{"compound": "cadmium(II) oxide (CdO)", "space_group": "Fm-3m", "method": "DFT-PBEsol", "volume [Å3/atom]": 13, "expt.": "volume 12.95 Å³/atom (diffraction)"}
{"compound": "Ba3AlAs3", "space_group": "Cmce", "system": "Sr-for-Ba substitution (7-fold site), 1 out of 12", "method": "PET-OMAD-S+D3(BJ) (machine-learned potential)", "substitution energy E_sub [eV]": 0.0}
{"compound": "L12 La3In(1 1 1) surface", "space_group": "Pm-3m", "system": "8.8 Å thick film", "method": "DFT-PBE", "work function [eV]": 3.1}
{"compound": "Al4PAs2Sb", "space_group": "Cm", "system": "(010) surface, 4.1 Å film", "method": "DFT (LDA)", "ionisation energy [eV]": 5.8}
{"compound": "Li2Pt3B(0 0 1) surface", "space_group": "P4332", "system": "5.1 Å thick film", "method": "r2SCAN+rVV10", "remark": "doubtful: it includes the strain energy of another functional's geometry", "γ_surf [J/m²]": 1.8}
{"compound": "GaAl5PAs5", "space_group": "Pm", "system": "neutral antisite Ga on the Al sublattice (site 1 of 5), 24-atom host supercell, chemical potentials taken from the elemental phases", "method": "DFT-PBE", "formation energy [eV]": 0.3}
{"compound": "GaAlAsN", "space_group": "Cm", "method": "revPBE+D3(BJ)", "remark": "doubtful: it includes the strain energy of another functional's geometry", "enthalpy of mixing ΔH_mix from the P3m1 end members GaAlN2 and GaAlAs2 [meV per atom]": 144.8}
{"compound": "WTiNbVO8", "space_group": "Pm", "method": "DFT (LDA)", "remark": "doubtful: it includes the strain energy of another functional's geometry", "enthalpy of formation [eV per atom]": -2.8}
{"compound": "β-cristobalite silicon dioxide", "space_group": "I-42d", "system": "H-for-O substitution, 1 out of 16", "method": "DFT-r2SCAN", "unit cell dimension a [Å]": 5.106, "unit-cell parameter c [Å]": 7.369, "doped-site bond distance d_avg, averaged over the 2 nearest neighbours [Å]": 1.764, "ΔV_atom/V_atom [%]": 6.420}
{"compound": "hcp Y", "space_group": "P63/mmc", "system": "(11-20) surface, 7.2 Å film", "method": "PET-OMat-S (machine-learned potential)", "γ_surf [J/m²]": 0.9}
{"compound": "InGaAl6As8", "space_group": "Imm2", "method": "GFN1-xTB (tight binding)", "volume [Å3/atom]": 22}
{"compound": "cubic cuprous nitride", "system": "neutral N vacancy, 32-site supercell, μ_Cu at the Cu-rich limit", "method": "DFT-PBEsol", "formation energy [eV]": 2.3}
{"compound": "In2Ga3AlAs6", "space_group": "Cm", "method": "DFT-r2SCAN", "unit cell dimension a [Å]": 21.31, "b [Å]": 4.095, "unit-cell parameter c [Å]": 6.752, "mass density [g/cc]": 5.159, "average distance from each atom to its closest neighbor [Å]": 2.481, "β (conventional cell) [°]": 90.04}
{"compound": "LaSbTe", "space_group": "P4/nmm", "method": "DFT (LDA)", "remark": "doubtful", "near-Fermi-level density of states (DOS, window half-width ≈ 0.2 eV) [states/eV per atom]": 0.175}
{"compound": "ordered In0.8Ga0.2As", "space_group": "Cm", "system": "neutral As vacancy (site 4 of 5), 30-atom host supercell, chemical potentials taken from the elemental phases", "method": "DFT-PBEsol", "formation energy [eV]": 2.3}
{"compound": "YSc4AlN6", "space_group": "C2/m", "method": "DFT-PBE", "enthalpy of mixing ΔH_mix from the C2/m end members YSc5N6 and YAl5N6 [meV per atom]": 57.24}